Calculated properties

| Compound | Symmetry | System | Theory | Remark | Result | measured |
|---|---|---|---|---|---|---|
| tetragonal InTi2ScC | P4/mmm | - | RPA@r²SCAN | - | formation energy -0.6 eV per atom | - |
| calcite LuBO3 | R-3c | - | r2SCAN | - | volume 11 Å³ per atom | volume 11.31 Å³/atom (diffraction) |
| tetragonal ordered Cd0.4Zn0.6Se | I-4m2 | - | r²SCAN0 | - | computed band gap 2.8 eV | - |
| monoclinic Al2In4AsPSb4 | C2 | - | SG4 | - | bulk modulus 52 GPa | - |
| InGaAl4P2Bi4 | Cm | - | HISS+SOC | - | volume 28 Å³ per atom | - |
| cubic Al3W | Pm-3m | with the lattice vectors of TiAl3 | vdW-DF3-opt2 | without LO-TO splitting | highest zone-center phonon 329 cm⁻¹ | - |
| tetragonal VGdO4 | I41/amd | - | SevenNet-l3i5 (machine-learned potential) | - | lowest optical phonon at the zone centre (negative if imaginary) 94.32 cm⁻¹ | - |
| tetragonal ordered Zr0.75Ti0.25TaSi | I4mm | - | r²SCAN+SOC | - | formation energy -0.7 eV per atom | - |